Calculated properties

- Al1 Ca2 O6 Ta1 in I4/m: r²SCAN calculated smallest direct gap 4.654 eV
- Pb8 S6 Se1 Te1 in R-3m, -1.5% strain along the [0001] axis, no transverse cell relaxation: SCAN calculated smallest direct gap 0.554 eV
- As5 O9 Rb3 in P31m: r²SCAN calculated smallest direct gap 3.625 eV
- O in P3_221: rev-vdW-DF2 calculated smallest direct gap 3.501 eV
- C5 Ge1 Si4 in R3m: GFN1-xTB (tight binding) calculated smallest direct gap 3.193 eV
- 3C-SiC in F-43m, +1% biaxial strain in the (001) plane, other dimensions held: GFN1-xTB (tight binding) calculated smallest direct gap 3.802 eV [measured: unstrained SiC (cubic, F-43m): smallest direct gap 6.0 eV (300 K)]
- Li1 Na1 Nb1 O6 Ta1 in R3, uniaxial [1-100] strain of +1%: PBE0@PBE calculated smallest direct gap 5.738 eV
- S2 Sn1 in I-42d: GW (G₀W₀@PBE) calculated smallest direct gap 2.919 eV [measured: S2 Sn1 (P-3m1): smallest direct gap 2.88 eV (optical measurement)]
- Ga1 N3 Sc1 Y1 in P3m1, same cell size and shape as YScInN3: B3LYP calculated smallest direct gap 3.379 eV
- Br5 Cl3 Zr2 in P1: PBE0@PBE calculated smallest direct gap 5.002 eV
- Al1 Ga1 In2 O6 in R3, -3% biaxial strain in (0001), no Poisson relaxation: PBE0@PBE calculated smallest direct gap 4.672 eV
- Hf1 O8 Zr3 in P-4m2, -3% strain along the [001] axis, no transverse cell relaxation: r²SCAN calculated smallest direct gap 4.502 eV
- As1 B2 O8 P1 in I-4: PBEsol calculated smallest direct gap 4.916 eV
- O2 Pb1 Sn1 in P4mm, (001) biaxial strain, ε = +2.4%: r2SCAN+rVV10 calculated smallest direct gap 1.956 eV
- Cd4 S3 Se1 in P3m1: HSE06@PBE calculated smallest direct gap 1.683 eV
- S5 Se3 Zn8 in P3m1, (0001) biaxial strain, ε = +2%: HSE06@PBE calculated smallest direct gap 2.483 eV
- Al1 B5 N6 in P-6m2: HSEsol calculated smallest direct gap 4.648 eV
- Cd3 O4 Zn1 in P-43m: HSE06 calculated smallest direct gap 1.196 eV [measured: Cd3 O4 Zn1 (alloy, Fm-3m): optical gap 2.8 eV]
- Sb2 Sn1 Te4, freestanding sheet: r²SCAN calculated smallest direct gap 0.758 eV
- Ga4Te3Se in P3m1: HSE06@PBE calculated smallest direct gap 0.882 eV
- Al1 Sb1, uniaxial [111] strain of -2%: HSE06@PBE calculated smallest direct gap 1.880 eV [measured: unstrained Al1 Sb1 (F-43m): smallest direct gap 2.27 eV (300 K)]
- BaZrO2Se in P4/mmm, at 5 GPa: LDA calculated smallest direct gap 1.831 eV
- α-SnCN2H5I3 in Amm2, +1.5% uniaxial strain along [010]: HSE06@PBE calculated smallest direct gap 1.208 eV
- H2 Na2 O1 S1 in Pm: HSE06@PBE calculated smallest direct gap 4.500 eV